Calculations on Au2InNa3O4 [I222] with DFT-HSE06 yield a theoretical minimum direct band gap of 2.27 eV.
Calculations on O7Tl2V3 [P31c] with r²SCAN+U yield a mean atomic volume of 16.2 A^3/atom.
With r²SCAN+rVV10, we obtain for In4PdPt3 [R3] a theoretical bandgap of 0.00 eV.
Calculations on B2C16Ca [C2/m] with DFT-r2SCAN yield an enthalpy of formation of -0.07 eV per atom.
With DFT-r2SCAN, we obtain for the MgO2Zn(112) surface [P-4m2] a surface energy of 1.34 J/m2.
Calculations on monoclinic zinc diarsenide with DFT-HSE06 yield a theoretical minimum direct band gap of 1.14 eV. As measured, ZnAs2 (P21/c) has a band gap of 0.98 eV (300 K, exciton line in transmission plus binding energy).
Calculations on Be2N3P [Cmc21] with DFT-HSE06 yield a total magnetic moment per atom of 0.00 μ_B/atom.
With DFT-r2SCAN, we obtain for B4K6Nb3O24Ta3 [Pm] an enthalpy of formation of -2.81 eV per atom.
Calculations on Cs3Ti2O2Br7 [Cmcm] with DFT-r2SCAN yield a theoretical Kane energy at the minimum direct band gap of 0.00 eV.
Calculations on HfO8Sn3 [Pmmm] with DFT-HSE06 yield a theoretical bandgap of 3.43 eV.
With AMSET without the carriers' screening of phonons (r²SCAN's bands fitted to HSE06's, with spin-orbit coupling), we obtain for Al2AuCuTe4 [I-42m] (temperature: 600, bands: hse06, carriers: electrons, doping: 19) an intrinsic electron–polar-phonon scattering rate at 600 K of 35.3 per ps and an n-type Seebeck coefficient S (10¹⁹ cm⁻³, 600 K, AMSET) of -193 μV/K.
Calculations on GaAlTeO6 [P42nm] with DFT-HSE06 yield a theoretical minimum direct band gap of 3.84 eV, a theoretical band-gap energy (incl. SOC) of 3.85 eV, a calculated density of 5.94 g/cm³ and a formation energy with respect to competing phases of 3 meV/atom.
With r²SCAN with independent particles and HSE06's gap, we obtain for BaFLa2N4Nb [I4/mcm] a variation of the optical absorption onset with polarisation of 0.18 eV, a high-frequency dielectric constant ε_∞ in the independent-particle approximation of 6.54, a photovoltaic efficiency limit for an absorber thickness of 500 nm of 8.9 % and an abs. coeff. (589 nm) of 0.06 per μm.
With DFT-r2SCAN, we obtain for RbPbTiTaS6 [P21/m] a mean atomic volume of 23.6 A^3/atom.
Calculations on Si3N4 (trisilicon tetranitride) [P-6] with DFT-r2SCAN yield a calculated density of 3.19 g/cm³, a formation energy with respect to competing phases of 48 meV/atom and an E_coh of 5.97 eV per atom. Experimentally, Si3N4 (phase not stated) has a density of 3.1 g/cm³ (bulk). Experimentally, Si3N4 (α, P31c) has a cohesive energy of 3993.2 kJ/mol.
Calculations on FeNbO8Ti2 [C2/m] with r²SCAN+U yield an enthalpy of formation of -2.86 eV per atom.
With r²SCAN+rVV10, we obtain for AsBi2Sb [R3m] a rigidity modulus of 23 GPa and a tensile modulus of 57 GPa.
Calculations on La4NdO3 [P63/mmc] with DFT-r2SCAN yield an intermediate principal plasma energy normalized to the largest of 1, an α_sol (flat surface) of 41 %, a visible light transmittance of a film 10 nm thick of 43 %, a −ε′/ε″ (633 nm) of 0.35, a R(633 nm) of 53 % and a reflectance contrast between polarisations at 633 nm of 1 points.
Calculations on Na2NiO4Pb [C2/m] (temperature: 300) with Boltzmann equation in PET-OMat, on a structure that the potential relaxed and DFT didn't yield a 4ph share of the total scattering rate of heat-carrying phonons at 300 K (phonon BTE with an ML potential) of 3.6 %, a phonon MFP at 50% of cumulative κ_L at 300 K from the Boltzmann transport equation with an MLIP of 35.4 nm, a κ_L along a at 300 K (MLIP, BTE) of 2.84 W m⁻¹ K⁻¹, a κ_lat along the b axis at 300 K from the phonon Boltzmann equation with a machine-learned potential of 2.79 W m⁻¹ K⁻¹ and a c-axis κ_lat at 300 K from Boltzmann transport with a machine-learned force field of 3.06 W m⁻¹ K⁻¹.
With r²SCAN+rVV10, we obtain for PbBi3 [R-3m] a transport spin polarisation P_t (negative for minority spin) of 0.00 %, an rms group velocity of electrons at the Fermi energy of 15.04 10⁵ m/s, a minimum plasma frequency over all directions of 10.05 eV, a ρλ of 7.5 10⁻¹⁶ Ω m², a ρλ along the best axis of 7.4 10⁻¹⁶ Ω m² and a ρλ figure of merit along the least favorable axis of 7.5 10⁻¹⁶ Ω m².
Calculations on PdO2 (palladium(IV) oxide) [Fd-3m] with DD-r²SCANH with spin-orbit coupling yield a theoretical bandgap of 2.99 eV.
With optB86b-vdW, we obtain for Ge3S8Si [P1] an enthalpy of formation of -0.41 eV per atom.
Calculations on Fe2GeO5 [Imm2] with r²SCAN+U yield an enthalpy of formation of -1.74 eV per atom.
With DFT-r2SCAN, we obtain for CrRu [Pmma] a calculated density of 9.61 g/cm³, a formation energy with respect to competing phases of 133 meV/atom, an E_coh of 4.76 eV per atom and a total density of states (TDOS) at E_F of 1.12 per eV per atom.